Q: What does rigid-ion Morse (force field) give for Sr<sub>2</sub>TiSnO<sub>6</sub> (P4/mmm)?
A: The bulk modulus is 161 GPa.

Q: What does PBEsol give for InAlNSb (P3m1) (+4.5% shear strain between [11-20] and [1-100])?
A: The density of states within about 0.2 eV of the Fermi level is 0.238 states/eV per atom and the shear stress is 0.777 GPa.

Task: estimate the LDA result for indium monosulfide (P6<sub>3</sub>/mmc).
Answer: volume 25.2 Å³/atom
Measurements on InS (Pnnm) find a volume of 23.29 Å³/atom (diffraction).

Q: What does PW91 give for Mn3Ru3Ge2 (Amm2) (on the lattice of Mn3Co3Ge2)?
A: The magnetic moment is 0.76 μB/atom.

Task: estimate the PET-OMAD-S (machine-learned potential) result for InBAl<sub>2</sub>Sb<sub>4</sub> (Pmm2).
Answer: lowest optical phonon at the zone centre (negative if imaginary) 35.59 cm⁻¹

Q: What does r2SCAN give for CdPbTe2 (P4/mmm) (at 4 GPa)?
A: The density of states within about 0.2 eV of the Fermi level is 0.166 states/eV per atom and the mean Fermi velocity is 5.726 10⁵ m/s.

Q: What does PBEsol give for ThPd<sub>4</sub>Al<sub>8</sub> (I4/mmm) (on the lattice of ThCu4Al8)?
A: The bulk modulus is 173 GPa.

Q: What does PBE0@PBE give for quartz (silicon dioxide) (P3<sub>2</sub>21)?
A: The computed smallest direct gap is 8.614 eV.
Experimentally, SiO2 (P42/mnm) has an optical gap of 8.75 eV (single crystal, 290 K, optical absorption threshold).

Task: estimate the LAK result for Hf<sub>2</sub>CN (R-3m).
Answer: density of states within about 0.2 eV of the Fermi level 0.202 states/eV per atom and mean Fermi velocity 9.754 10⁵ m/s

Q: What does WC give for Ga<sub>3</sub>Al<sub>2</sub>N<sub>5</sub> (I-4m2) (+1% uniaxial strain along [001])?
A: The computed band gap is 2.30 eV.
Experiment gives Al0.4Ga0.6N (alloy, wurtzite, P63mc) a band gap of 4.22 eV (film, 295 K, optical transmission).

Q: What does r2SCAN give for CGeSi<sub>14</sub> (P-4m2)?
A: The density is 2.646 g/cm³, the mean distance to the nearest neighbour is 2.217 Å, the lattice constant a is 7.526 Å, the lattice constant c is 5.296 Å and the mean distance from the C site to its 4 nearest neighbours is 1.996 Å.

Task: estimate the rev-vdW-DF2 result for TiMoS4 (P-6m2) (-1% uniaxial strain along [1-100]) (remark: doubtful).
Answer: density of states within about 0.2 eV of the Fermi level 0.180 states/eV per atom

Q: What does PET-OMat-S (machine-learned potential) give for CdGeSTe (R3m) (remark: without LO-TO splitting)?
A: The highest zone-center phonon is 200 cm-1.

Q: What does MACE-MPA-0 (machine-learned potential) give for D019 trititanium aluminide (-0.75% biaxial strain in the (0001) plane) (remark: without LO-TO splitting)?
A: The highest zone-center phonon is 269 cm-1.

Task: estimate the SevenNet-l3i5 (machine-learned potential) result for Co<sub>4</sub>NiGe<sub>10</sub> (I4/mmm).
Answer: shear modulus (Hill average) 21.16 GPa, Young's modulus (Hill average) 59.84 GPa, elastic constant C11 147.6 GPa, elastic constant C12 95.02 GPa, elastic constant C13 105.1 GPa and elastic constant C33 139.5 GPa

Q: What does r2SCAN give for trinickel boride (Pnma)?
A: The volume is 9.2 Å³/atom.
In the lab, it shows a volume of 9.48 Å³/atom (293 K, diffraction).

Q: What does PBE give for rock-salt TiN (Fm-3m)?
A: The formation energy is -1.74 eV/atom.
Measurements on it find a formation enthalpy of -336 kJ/mol (NaCl type, 298 K).

Task: estimate the PBE result for SrCdH<sub>4</sub> (Cmc2<sub>1</sub>) (at 2 GPa).
Answer: lattice constant a 3.978 Å, lattice constant b 13.03 Å, lattice constant c 5.886 Å, density 4.442 g/cm³, mean distance to the nearest neighbour 1.989 Å and mean distance from the Cd site to its 6 nearest neighbours 2.049 Å

Task: estimate the PBEsol result for In2Te5 (I4/m) (+0.75% uniaxial strain along [001]).
Answer: lattice constant a 7.975 Å, lattice constant c 7.347 Å, density 6.167 g/cm³, mean distance to the nearest neighbour 2.859 Å, shortest distance from In to its first shell of neighbours 2.832 Å and longest distance from In to its first shell of neighbours 2.832 Å

Task: estimate the r2SCAN result for Pb<sub>4</sub>Mn<sub>2</sub>O<sub>7</sub> (Cmce).
Answer: largest spin moment on one atom 3.700 μB

Q: What does PBE give for copper (remark: doubtful)?
A: The density is 8.779 g/cm³.
In the lab, Cu (Fm-3m) shows a density of 8.92 g/cm³ (cubic, 293 K).

Task: estimate the r2SCAN result for Cd3ZnSeTe3 (R3m) (at 1.5 GPa).
Answer: electron effective mass 0.10 m_e

Q: What does PBEsol give for CoPtAl<sub>2</sub> (Pmc2<sub>1</sub>) (on the lattice of CoNiAl2)?
A: The density of states within about 0.2 eV of the Fermi level is 0.533 states/eV per atom.

Q: What does MACE-MPA-0 (machine-learned potential) give for In<sub>4</sub>As<sub>3</sub>P (P-43m)?
A: The shear modulus (Hill average) is 22.52 GPa, the Young's modulus (Hill average) is 59.68 GPa, the elastic constant C11 is 74.26 GPa, the elastic constant C12 is 48.07 GPa, the elastic constant C44 is 32.38 GPa and the Poisson's ratio (Hill average) is 0.325.